First-principles data

Sn2GeSi (space group Cm) was studied in DFT (PBE), where its mean atomic volume equals 29 Å³ per atom.
alpha-quartz SiO2 (space group P3221) was studied in rigid-ion Morse (force field), where its mean atomic volume equals 13 Å³ per atom. Measurements on SiO2 (P3221) find a volume of 12.56 Å³/atom (298 K, diffraction).
Within DFT (PBE), berlinite aluminum orthophosphate (space group P3121) is found to have a mean atomic volume of 14 Å³ per atom. As measured, it has a volume of 12.89 Å³/atom (diffraction).
hafnium titanate (space group P-421m) was studied in DFT (PBEsol), where its mean atomic volume equals 11 Å³ per atom.
HfZr3S8 (space group C222) was studied in DFT-LDA, where its mean atomic volume equals 22 Å³ per atom.
sodium hydride (space group Fm-3m) was studied in PBEsol+D3(BJ), where its mean atomic volume equals 13 Å³ per atom. When it is measured, the volume is 14.53 Å³/atom (diffraction).
La4Mn3FeSi4 (space group I-42m) was studied in DFT (PBEsol), where its mean atomic volume equals 20 Å³ per atom.
rock-salt zirconium(III) nitride (space group Fm-3m) was studied in DFT (PBEsol), where its mean atomic volume equals 12 Å³ per atom. Experimentally, ZrN (Fm-3m) has a volume of 11.99 Å³/atom (diffraction).